First-principles data

compound & space group & case & functional & remark & result & observed \\
\hline
Y$_8$SiTe$_3$Se$_3$ & #166 & S dopant on a Se site (S$_{\mathrm{Se}}$), on 1 of 6 sublattice sites & r²SCAN & - & density of states within about 0.4 eV of the Fermi level 0.424 states/eV per atom & - \\
ZrTaCSn & #164 & (10$\bar{1}$0) slab, t$_{film}$ = 11.4 Å & r²SCAN & - & density of states within about 0.2 eV of the Fermi level 0.590 states/eV per atom & - \\
ZnMgLi$_2$N$_2$ & #160 & - & PET-OMat-S (machine-learned potential) & - & lowest optical phonon at the zone centre (negative if imaginary) 193.2 cm⁻¹ & - \\
SrBi2O4 & C2/m & Rh substituting for Bi (site 2 of 2), 1 in 8 & HSE06+D3(BJ) & - & calculated widest gap near the Fermi level 2.356 eV; calculated gap between filled and empty levels 2.356 eV; net spin moment of the cell 2 μB; largest spin moment on one atom 1.116 μB & - \\
Cu$_2$Mg$_2$Ca & #139 & (100) slab, t$_{film}$ = 6.2 Å & r²SCAN & - & density of states within about 0.2 eV of the Fermi level 0.440 states/eV per atom & - \\
Zn$_3$Se$_2$Te & #186 & - & BEEF-vdW & - & calculated band gap 0.63 eV & - \\
MoWTa$_4$ & #123 & - & EAM (force field) & - & elastic constant C44 99.44 GPa; Poisson's ratio (Hill average) 0.327; longitudinal speed of sound in a polycrystal 4.490 km/s; transverse speed of sound in a polycrystal 2.276 km/s; elastic Debye temperature 294.6 K & - \\
AgRh3NiPt4 & Fmm2 & - & HSE & doubtful & energy of mixing from AgRh3Pt5 and AgRh3Ni5 in the Fmm2 structure -95.28 meV/atom & - \\
K$_2$SCl$_4$Br$_2$ & #87 & (101) slab, t$_{film}$ = 11.3 Å & r²SCAN & - & ionization potential 6.52 eV & - \\
B$_2$PSb & #160 & (11$\bar{2}$0) slab, t$_{film}$ = 5.2 Å & r²SCAN & - & work function 5.40 eV & - \\
Ir$_2$Zr & #141 & - & r²SCAN & - & density of states within about 0.4 eV of the Fermi level 0.581 states/eV per atom & - \\
Pd16AgAu & C2/m & - & MS-B86bl & - & density of states within about 0.4 eV of the Fermi level 1.594 states/eV per atom & - \\
Cd2HgTe3 & P-4m2 & neutral Cd vacancy (site 2 of 3), 24-atom cell & optB88-vdW & doubtful & calculated widest gap near the Fermi level 0.345 eV & - \\
ScAgGe & P-6m2 & (11-20) surface, 10.8 Å film & HISS & - & density of states within about 0.2 eV of the Fermi level 0.313 states/eV per atom & - \\
Nb3W4Mo4 & - & (100) film, about 14 Å thick (on the ordered crystal's own axes), with Co for the outermost W & HISS & - & calculated band gap 0.00 eV & - \\
WNbS$_3$Se & #156 & - & GFN1-xTB (tight binding) & doubtful: it relaxed to a cell whose proportions differ from the given one's by over 8% & density of states within about 0.4 eV of the Fermi level 0.540 states/eV per atom & - \\
K2Li2HfSe4 & C2/m & - & PET-MAD-S 1.6 (machine-learned potential) & - & formation energy -1.53 eV/atom & - \\
Li$_4$NaNBr$_2$ & #166 & (11$\bar{2}$0) slab, t$_{film}$ = 5.7 Å & r2SCAN+D3(BJ)-ATM & - & electron affinity 1.48 eV & - \\
Pt4Au & I4/m & - & rev-vdW-DF2 & - & density of states within about 0.2 eV of the Fermi level 1.447 states/eV per atom & - \\
SnSi$_7$Ge$_8$ & #5 & As dopant on a Ge site (As$_{\mathrm{Ge}}$) (site 2 of 4), on 1 of 24 sublattice sites & GGA-PBEsol & - & calculated gap between filled and empty levels 0.000 eV & - \\
Np$_2$AsP & #123 & - & OFR2 & doubtful: it includes the strain energy of another functional's geometry & energy of mixing from NpAs and NpP in the Pm-3m structure 13.85 meV/atom & - \\
Ca2CdAs2 & Cmc21 & neutral As vacancy (8-fold site), 30-atom cell & r²SCAN & - & calculated widest gap near the Fermi level 0.639 eV; calculated gap between filled and empty levels 0.219 eV & undoped Ca2CdAs2 (Cmc21): band gap 1.0 eV (UV/vis absorption) \\
Mn$_3$N$_2$ & - & (101)-oriented slab, roughly 11 angstroms thick & r²SCAN & not the ground state & calculated band gap 0.00 eV & - \\
Rb2AsOF5 & I4mm & (100) surface, 8.9 Å film & HSE & - & mean distance to the nearest neighbour 2.024 Å; distance between the film's outermost nuclei 8.313 Å; shortest distance between two atoms 1.653 Å & - \\
SnSc$_2$O$_2$ & #139 & - & r²SCAN & - & lowest optical phonon at the zone centre (negative if imaginary) 59.22 cm⁻¹ & - \\
GdKTe$_2$ & #166 & (10$\bar{1}$0) slab, t$_{film}$ = 7.7 Å & HSE12 & - & electron affinity 3.93 eV & - \\
AgCa$_5$ & #123 & - & GGA-PBEsol & - & density of states within about 0.2 eV of the Fermi level 1.051 states/eV per atom; shear modulus (Hill average) 10.55 GPa; Young's modulus (Hill average) 27.30 GPa; elastic constant C11 43.21 GPa; elastic constant C12 9.69 GPa; elastic constant C13 16.68 GPa & - \\
GaMn & #166 & Fe dopant on a Mn site (Fe$_{\mathrm{Mn}}$) (site 1 of 3), on 1 of 13 sublattice sites & r²SCAN & - & density of states within about 0.4 eV of the Fermi level 0.597 states/eV per atom; spin polarisation near the Fermi level -44.94 %; net spin moment of the cell 40.82 μB; largest spin moment on one atom 3.481 μB & - \\
SnCu$_2$Au$_2$Sb & #107 & neutral antisite Sn on the Sb sublattice (Sn$_{\mathrm{Sb}}$), 30-site supercell, all Δμ = 0 relative to the elemental phases & GGA-PBEsol & - & formation energy -0.24 eV & - \\
RbFr$_4$Br$_5$ & #71 & (010) slab, t$_{film}$ = 10.9 Å & sX-LDA & - & electron affinity 1.88 eV & - \\
Cu2SnCl6 & - & neutral Cu vacancy in a sheet, 36-atom cell & r2SCAN+D3(BJ)-ATM & - & net spin moment of the cell 1 μB; largest spin moment on one atom 0.229 μB & - \\
InAl3PAs3 & P3m1 & (11-20) surface, 10.1 Å film & HISS & - & ionization potential 5.90 eV & - \\